Computed values

With r2SCAN+D3(BJ), we obtain for Au4H4SeS3 in Cm a hole mass (harmonic mean over directions) of 0.367 m_e, a shear modulus (Hill average) of 5.04 GPa, a Young's modulus (Hill average) of 13.97 GPa, a highest zone-centre vibration of the computed cell of 2513 cm⁻¹ and a Poisson's ratio (Hill average) of 0.387.
Calculations on Rb2MgCl4 in I4/mmm with DFT-r2SCAN yield an energy of formation of -2.25 eV per atom.
Calculations on AgC2N3 in Pnma with DFT-HSE06 yield a calculated band gap of 4.87 eV.
With rVV10, we obtain for HfVPtS6 in P3m1 a volume of 20.1 Å³ per atom.
With DFT-HSE06, we obtain for Al3InSe4 in Pm-3m (+1.6% uniaxial strain along [110], other dimensions held) a calculated band gap of 0.00 eV.
Calculations on Ru2CuPtO8 in Immm (-1% biaxial strain in the (100) plane) with DFT-r2SCAN yield a volume of 10.3 Å³ per atom.
With rVV10, we obtain for SiTe2 in Ibam (+1.5% biaxial strain in the (001) plane) a volume of 35.6 Å³ per atom.
Calculations on Lu2Ru3Pt in R-3m with vdW-DF yield a calculated band gap of 0.00 eV.
With DFT (LDA), we obtain for BaCu2In in Pmma (remark: doubtful: it includes the strain energy of another functional's geometry) an energy of formation of -0.14 eV per atom.
With PET-OMat-S (machine-learned potential), we obtain for NbMoGe4 in C2/m a lowest optical phonon at the zone centre (negative if imaginary) of 131.1 cm⁻¹.
With DFT-r2SCAN, we obtain for CsAg5Bi2 in P3m1 a density of states within about 0.2 eV of the Fermi level of 0.330 states/eV per atom.
With DFT-r2SCAN, we obtain for NbVO5 in Ama2 a mean electronic relative permittivity of 3.394 and a long-wavelength refractive index (mean over directions) of 1.842.
With DFT-PBEsol, we obtain for AlInTeS5 in P1 (remark: without LO-TO splitting) a top optical phonon of 452 cm⁻¹.
With HSE06+D3, we obtain for GaBrI2 in P-1 (at 8 GPa) (remark: without LO-TO splitting) a top optical phonon of 305 cm⁻¹.
With TASK, we obtain for Ga2AlAsSe3 in Cm a mean electron mass of 0.17 electron masses.
Calculations on In4AlN5 in Imm2 (+2.4% uniaxial strain along [010]) with DFT-r2SCAN yield a lattice constant a of 3.436 Å, a lattice constant b of 17.72 Å, a lattice constant c of 4.772 Å, a density of 6.357 g/cm³, a mean distance to the nearest neighbour of 2.059 Å and a shortest distance from Al to its first shell of neighbours of 1.903 Å.
Calculations on Au3In in Pm-3m with DFT-r2SCAN yield a volume of 18.4 Å³ per atom. When Au3In (Pmmn) is measured, the volume is 17.98 Å³/atom (diffraction).
Calculations on rock-salt TiC in Fm-3m with DFT (LDA) yield a density of states within about 0.4 eV of the Fermi level of 0.168 states/eV per atom.
With DFT-PBEsol, we obtain for ZnLa2 in Cmcm (on the lattice of MgLa2) a density of states within about 0.2 eV of the Fermi level of 1.169 states/eV per atom.
With DFT-HSE06, we obtain for La2AgZn3 in Cm a density of states within about 0.2 eV of the Fermi level of 0.737 states/eV per atom.
Calculations on CsKAg2ZrS4 in P2 with DFT-HSE06 (remark: doubtful: it includes the strain energy of another functional's geometry) yield an energy of mixing from K2Ag2ZrS4 and Cs2Ag2ZrS4 in the C222 structure of 0.592 meV/atom.
With DFT-r2SCAN, we obtain for SrLaAg2Ga2 in P-3m1 (+1.2% uniaxial strain along [11-20]) a density of states within about 0.2 eV of the Fermi level of 0.875 states/eV per atom.
With DFT-r2SCAN, we obtain for HgMg5S3Se3 in P3m1 a lattice constant a of 4.138 Å, a lattice constant c of 20.23 Å, a density of 3.627 g/cm³ and a mean distance to the nearest neighbour of 2.509 Å.
Calculations on Zr2Co2Ag in Immm (-1.5% biaxial strain in the (001) plane) with PBEsol+DMFT yield a largest lasting moment of a d shell in the paramagnet of 0.220 μB, a largest instantaneous moment of a d shell of 1.452 μB and a mass enhancement of the quasiparticles of 1.272.